crystal & space group & system & functional & remark & result & experiment \\
\hline
Cs6SnO & R3m & (11-26) surface & r²SCAN+rVV10 & perhaps lowered by a distortion & surface energy 0.22 J/m² & - \\
ZrCe2N3 & No. 164 & - & DFT (r2SCAN) & - & bulk modulus 164 GPa & - \\
Ag2TeF6 & P42/mnm & - & hybrid DFT (HSE06) & - & computed least direct gap 4.40 eV & - \\
AlW3B3 & No. 63 & - & DFT (r2SCAN) & - & energy of formation -0.34 eV per atom & - \\
Ru2CoW & No. 63 & - & DFT (r2SCAN) & - & volume 13.2 Å³ per atom & - \\
ZnSiSe2 & No. 62 & neutral Zn vacancy (V_Zn) & r²SCAN+rVV10 & - & change of the net moment by a vacancy 0.00 μB & - \\
SiC & Pnma & - & DFT (r2SCAN) & - & bulk modulus 222 GPa & SiC (β (cubic), F-43m): bulk modulus = 224 GPa \\
InKO2 & No. 33 & - & hybrid DFT (HSE06) & - & volume 18.9 Å³ per atom & - \\
NaTl (sodium thallide) & No. 123 & - & DFT (r2SCAN) & - & energy of formation -0.12 eV per atom & NaTl (Fd-3m): formation enthalpy = -37.65 kJ/mol (quoted from Kubaschewski) \\
Al6Ga5Mg2Li11O24 & No. 1 & - & DFT (r2SCAN) & - & volume 10.5 Å³ per atom & - \\
Ni24Ru3OsZn4 & Pm-3m & - & DFT (r2SCAN) & - & shear modulus 95 GPa; Young's modulus 247 GPa & - \\
Hg2Zr4C3 & No. 164 & - & DFT (r2SCAN) & - & volume 16.3 Å³ per atom & - \\
TiScLiO4 & No. 91 & - & DFT (r2SCAN) & - & energy of formation -3.28 eV per atom & - \\
Y2Cu3O6 & C2/m & - & r²SCAN+U & - & largest atomic moment 0.61 μB; magnetisation 0.00 T; lead of parallel spins over the best other order -120 meV per magnetic atom & - \\
Pt9As6Te2 & No. 225 & - & r²SCAN+rVV10 & - & volume 20.8 Å³ per atom & - \\
ZrSn3O8 & P21212 & - & DFT (PBEsol) & - & computed least direct gap 2.31 eV & - \\
Nb11Ba4Rb2O22 & No. 139 & - & DFT (r2SCAN) & - & mean surface energy of the equilibrium shape 0.38 J/m²; share of the equilibrium shape on its main form of face 78 %; flatness of the equilibrium shape 7.29; elongation of the equilibrium shape 1; sphericity of the equilibrium shape 0.51; formation energy of a 5 nm particle -2.700 eV per atom & - \\
Ti2Hf5Sc2N10 & No. 12 & - & DFT (r2SCAN) & - & computed band gap 0.00 eV & - \\
InGaN2 & P-421m & - & DFT (r2SCAN) & - & net moment 0.00 μB per atom & - \\
Zr2N2Po & No. 164 & - & r²SCAN+rVV10 & - & density 8.06 g/cm³; energy above competing phases 64 meV/atom; cohesive energy 6.37 eV/atom; states at Fermi level 0.17 per eV per atom & - \\
Re7Zr2N14 & No. 38 & neutral N vacancy (V_N), N-rich & DFT (r2SCAN) & - & defect formation energy 0.87 eV & - \\
double perovskite tricalcium tellurate & - & - & DFT (r2SCAN) & - & electron self-trapping energy 0.99 eV; depth of the self-trapped electron's level 2.52 eV; self-trapping energy of an electron on a metal or metalloid 0.99 eV & - \\
V2Al3Lu3O12 & No. 230 & - & DFT (r2SCAN) & - & volume 11.0 Å³ per atom & - \\
GaZr3C2 & No. 194 & - & DFT (r2SCAN) & - & energy of formation -0.92 eV per atom & - \\
orthorhombic silicon monophosphide & No. 36 & - & derived from HSE06, and from the study of doping limits (r²SCAN+rVV10, against HSE06's band edges) & - & span between the two doping limits 2.65 eV & - \\
Au9MgCs2 & No. 25 & - & DFT (PBEsol) & - & shear modulus 18 GPa; Young's modulus 50 GPa & - \\
FeAsO4 (iron(III) arsenate) & No. 63 & - & r²SCAN+U & - & density 4.62 g/cm³; energy above competing phases -28 meV/atom & FeAsO4 (monoclinic, P21/c): density = 4.32 g/cm³ (single crystal, specific gravity) \\
rock salt indium mononitride & - & - & r²SCAN+rVV10 & - & shear modulus 113 GPa; Young's modulus 283 GPa & - \\
KLi2NbS4 & I-42m & - & hybrid DFT (HSE06) & - & computed least direct gap 3.07 eV & - \\
Cd(OH)2 & P-3m1 & - & r²SCAN+D4 & - & density 4.97 g/cm³; energy above competing phases -24 meV/atom & density = 4790 kg/m³ (trigonal, 288 K) \\
PtCuTe & No. 164 & - & r²SCAN+D4 & - & exfoliation energy 41.6 meV/Å²; exfoliation energy without the dispersion term 21.6 meV/Å² & - \\
Cd3MgY8Se16 & No. 115 & (211) facet & r²SCAN+rVV10 & - & surface energy 0.76 J/m² & - \\